Calculated properties

At the DFT (PBE) level, O12WY6 (R-3) shows a cell parameter a of 9.811 Å, a unit cell dimension c of 9.370 Å, a density of 5.799 g/cm^3 and a mean nearest-neighbour (NN) spacing of 2.104 Å. In experiments on O12WY6 (R-3), a = 9.755, c = 9.313 Å (powder X-ray diffraction). In experiments on O12WY6 (Fm-3m), the density is 6000 kg/m³. According to rev-vdW-DF2, rhombohedral graphite (carbon) (initial space group C2/m) has an isotropic shear modulus μ (Hill approximation) of 115.8 GPa, a Hill Young's modulus EH of 279.5 GPa, an energy per atom referenced to the P63/mmc structure of 0.15 meV per atom and a ν (Hill average) of 0.207. In the lab, C (diamond, Fd-3m) shows a shear modulus of 540 GPa, a Young's modulus of 1000 GPa and a Poisson's ratio of 0.07 (indenter). At the PBE+U level, AgCuMn2O4 (P63/mmc) shows a cell parameter a of 3.139 Å and a unit cell dimension c of 23.78 Å. According to WC, MnFe2CoPt8 (Pmm2) has a net magnetic moment μ of 1.21 μB/atom. At the SevenNet-l3i5+D3(BJ) (machine-learned potential) level, titanium(IV) oxide (TiO2) (R32) shows a cell volume per atom of 23.1 A^3/atom. In the lab, TiO2 (P42/mnm) shows a volume of 10.41 Å³/atom (diffraction). According to GFN1-xTB (tight binding), simple cubic elemental silicon (biaxially strained by +1% in the (111) plane) has a density of electronic states g(E) within roughly 0.2 eV on either side of the Fermi level of 0.635 states/eV per atom, an average vF of 8.017 10⁵ m/s, a strain energy of 2.411 meV per atom and a mean in-plane stress σ∥ (positive = tensile) of 2.066 GPa. According to DFT (PBEsol), a nanosheet of AlBP2 has a calculated electronic band gap of 1.64 eV. According to rigid-ion Morse (force field), ordered Mg0.8Zn0.2O (I4/mmm) has an isotropic shear modulus μ (Hill approximation) of 103.0 GPa, a Hill Young's modulus EH of 257.5 GPa, a C11 of 311.7 GPa, a C12 of 94.79 GPa, a C13 of 108.5 GPa and a C33 of 300.7 GPa. According to DFT-LDA, Sn3Ge3N8 (Pm) (-2% biaxial strain in the (001) plane) has an electron effective mass of 0.20 m_e. According to r2SCAN meta-GGA, ordered Si0.25Sn0.5Ge0.25O2 (Cmm2) has a hole effective mass (harmonic mean over directions) of 1.515 m_e. At the PET-OMat-S (machine-learned potential) level, AgBrClNa (R3m) shows a C44 of 5.38 GPa. According to revTPSS, AlCu (Pm-3m) has a calculated electronic band gap of 0.00 eV. Experiment gives AlCu (C2/m) a band gap of 0 eV (metallic, no gap). According to DFT (PBEsol), GeSi2 (C2/m) (biaxially strained by -1.5% in the (001) plane) has a maximum first-shell bond length around germanium of 2.436 Å and an out-of-plane strain normal to (001) of 0.992 %. According to r2SCAN meta-GGA, O6RuSr2Zr (P4/mmm) has a density of electronic states g(E) within roughly 0.2 eV on either side of the Fermi level of 0.166 states/eV per atom, a degree of spin polarisation around EF of -99.99 % and a maximum local spin moment of 1.124 μB. At the SCAN level, TaTi2VO8 (Pmmm) (remark: doubtful: it includes the strain energy of another functional's geometry) shows a formation energy from the elements of -3.11 eV atom⁻¹. At the RPBE+D3 level, CuPt-ordered InGaP2 (R3m) (at 4.5 GPa) shows a cell volume per atom of 22.2 A^3/atom. According to DFT (PBEsol), FFe2P (R-3m) (in the Co2PF lattice) has a density of electronic states g(E) within roughly 0.2 eV on either side of the Fermi level of 1.114 states/eV per atom, an average vF of 2.152 10⁵ m/s, a degree of spin polarisation around EF of -43.18 % and a maximum local spin moment of 0.861 μB. At the rev-vdW-DF2 level, V2Si3C3Sn2 (P3m1) shows a cell volume per atom of 15.0 A^3/atom. At the DFT-LDA level, W2Ti2Si3Ge (Pmm2) shows a density of electronic states g(E) within roughly 0.2 eV on either side of the Fermi level of 0.416 states/eV per atom. According to DFT (PBEsol), BaCaSn2O6 (Amm2) (remark: doubtful) has a hole effective mass (harmonic mean over directions) of 1.361 m_e. According to PET-OMat-S (machine-learned potential), O4TiW (Cmmm) (remark: doubtful: it relaxed to a cell whose proportions differ from the given one's by over 8%) has a cell volume per atom of 11.5 A^3/atom. At the SevenNet-l3i5 (machine-learned potential) level, BrCl5K2Os (I4mm) shows a softest optical mode frequency at q = 0 (negative if unstable) of -30.41 cm⁻¹. At the DFT (PBEsol) level, AuH4Na3O4 (Cm) shows a density of 4.491 g/cm^3, a mean nearest-neighbour (NN) spacing of 1.427 Å, a cell parameter a of 11.02 Å, a b-axis length of 6.610 Å, a unit cell dimension c of 3.576 Å and a ∠(a, c) of the conventional cell of 108.5 degrees. According to PET-OMat-S (machine-learned potential), copper iron diselenide (CuFeSe2) (R-3m) (initial space group R-3m) has a K0 of 71 GPa. According to DFT (PBE), IrPt3Si4 (I4mm) has a cell volume per atom of 14.6 A^3/atom. At the DFT (PBE) level, CoNi3Sn4 (R3) (remark: without LO-TO splitting) shows a highest-frequency Γ mode without LO–TO splitting of 190 cm⁻¹. According to DFT (PBE), a nanosheet of scandium sesquitelluride (Sc2Te3) has a mean nearest-neighbour (NN) spacing of 2.888 Å, a distance between the outermost atomic planes of 6.898 Å, a cell parameter a of 4.147 Å and a ⟨d⟩ from the Sc site to its 6 NNs of 2.955 Å. At the PBE+U level, FeMn2O9Sc3 (P-1) shows a maximum local spin moment of 4.290 μB. According to DFT (PBE), Fe4CdB4Pb (Cmmm) (at 16 GPa) has a density of electronic states g(E) within roughly 0.2 eV on either side of the Fermi level of 0.529 states/eV per atom, a degree of spin polarisation around EF of -0.46 % and a maximum local spin moment of 1.045 μB. At the DFT (PBE) level, NbO5Ta (P21/m) shows a hole effective mass (harmonic mean over directions) of 2.350 m_e. At the PBE+D3(BJ) level, ordered ZrW0.5Mo0.5S4 (P3m1) (P = 2 GPa) shows a calculated electronic band gap of 0.00 eV. At the DFT (PBEsol) level, NiAs-type CuSn shows a ρ0λ within the basal plane of 8.404 10⁻¹⁶ Ω m² and a ρ0λ along c of 9.985 10⁻¹⁶ Ω m².